Simulation summary

According to r²SCANh, copper aluminum oxide (CuAl2O4) (space group Fd-3m, no. 227) has a spin magnetic moment of Cu of 0.75 μB.
At the PBE0 level, dolerophanite (Cu2O(SO4)) shows a spin magnetic moment of Cu of 0.75 μB. Experiment gives it an ordered moment of 0.86 μB (monoclinic dolerophanite, for Cu, 1.5 K, neutron powder diffraction).
At the BLYP level, tolbachite (CuCl2) (space group C2/m) (remark: it relaxed far from the starting structure) shows a spin magnetic moment of Cu of 0.47 μB. In experiments on it, the ordered moment is 0.5 μB (monoclinic layered, for Cu, 2 K, neutron powder diffraction).
According to AM05, chalcocyanite (CuSO4) has a spin magnetic moment of Cu of 0.52 μB. As measured, it has an ordered moment of 0.8 μB (CuSO4 type, for Cu, neutron diffraction).
According to r2SCAN, barium holmium copper oxide (BaHo2CuO5) (space group Pnma, no. 62) (remark: 4f moments left out) has a spin magnetic moment of Cu of 0.63 μB.
According to PBEsol, Ca2CuO3 (space group Immm) has a spin magnetic moment of Cu of 0.21 μB. Experimentally, it has an ordered moment of 0.1 μB (for Cu, approximate value).
At the PBEsol with its own U and V level, triclinic CuWO4 (geometry optimized with r2SCAN) shows a spin magnetic moment of Cu of 0.76 μB. Experiment gives CuWO4 (P-1) an ordered moment of 0.67 μB (for Cu).
According to RPBE, T′-Nd2CuO4 (space group I4/mmm, no. 139) (remark: 4f moments left out) has a spin magnetic moment of Cu of 0.00 μB. When it is measured, the ordered moment is 0.46 μB (for Cu, neutron scattering).
At the PBE+D3 level, Cd1 Cu1 O6 Se2 (space group P2_1/c, no. 14) shows a spin magnetic moment of Cu of 0.60 μB.
At the AM05 level, CuHg(SeO3)2 (space group P21/c) (remark: it relaxed far from the starting structure) shows a spin magnetic moment of Cu of 0.56 μB.
At the revPBE level, distorted inverse spinel LiCuVO4 (remark: it relaxed far from the starting structure) shows a spin magnetic moment of Cu of 0.56 μB. In the lab, it shows an ordered moment of 0.31 μB (orthorhombically distorted inverse spinel, single crystal, for Cu, elastic neutron diffraction).
At the HSE06+D3 level, BaTm2CuO5 (space group Pnma) (remark: 4f moments left out) shows a spin magnetic moment of Cu of 0.71 μB.